DFT results

crystal	space group	system	measured	method	cell volume per atom [Å3/atom]
OsPd8	I4/mmm	-	-	DFT (PBEsol)	14.5
CdHgZn8Se6Te4	C2	-	-	SOGGA	25.4
Br	I4/mmm	-	Br (Cmce): volume = 31.89 Å³/atom (5 K, diffraction)	rVV10	29.3
CdHg4Se2Te3	C2/m	external pressure of 1.5 GPa	-	DFT (PBEsol)	24.9
Y2Co2CIn2	C2/m	-	-	PET-OMat-S (machine-learned potential)	18.9
Cu4CdHgSn2Te8	Amm2	external pressure of 4 GPa	-	DFT (PBEsol)	27.6
Mg4Be3S6Se	R3m	-	-	DFT (PBEsol)	19.2
C6H10N2O4	Ibam	external pressure of 4.5 GPa	C6H10N2O4 (Ibam) at ambient pressure: volume = 8.17 Å³/atom (293 K, diffraction)	r2SCAN+D3(BJ)	6.9